Benchmark for C6H10Cl2Cu2N2O2 (C2/c)

### Volume
| source | value | notes |
|---|---|---|
| r2SCAN+rVV10 | 11.26 Å³/atom | calculated |
| measured | 11.85 Å³/atom | 100 K, diffraction |